DFT results

r2SCAN, at 300 K with vibrations predicts that antiperovskite TlY3C has a V(300 K) from r2SCAN with phonon contributions of 23.90 Å³ per atom.
r2SCAN, at 300 K with vibrations predicts that chalcopyrite copper gallium telluride (I-42d, no. 122) has a V(300 K) from r2SCAN with phonon contributions of 27.61 Å³ per atom.
When BaCu2SnSe4 (Ama2) is measured, the volume is 26.37 Å³/atom (298 K, diffraction). r2SCAN, at 300 K with vibrations predicts that BaCu2SnSe4 (CBTSe) (Ama2, no. 40) has a V(300 K) from r2SCAN with phonon contributions of 27.10 Å³ per atom.
r2SCAN, at 300 K with vibrations predicts that MoCa3O6 (R-3, no. 148) has a V(300 K) from r2SCAN with phonon contributions of 13.95 Å³ per atom.
r2SCAN, at 300 K with vibrations predicts that ZrSc2Te4 (C2/m, no. 12) has a V(300 K) from r2SCAN with phonon contributions of 29.02 Å³ per atom.
r2SCAN, at 300 K with vibrations gives MAX-phase GaMo2C a V(300 K) from r2SCAN with phonon contributions of 13.35 Å³ per atom.
r2SCAN, at 300 K with vibrations predicts that NiGdC2 (Amm2, no. 38) has a V(300 K) from r2SCAN with phonon contributions of 12.57 Å³ per atom.
When CdTe (F-43m) is measured, the volume is 34.01 Å³/atom (diffraction). r2SCAN+rVV10, at 300 K with vibrations predicts that CdTe (cadmium telluride) has a V(300 K) from r2SCAN with phonon contributions of 34.81 Å³ per atom.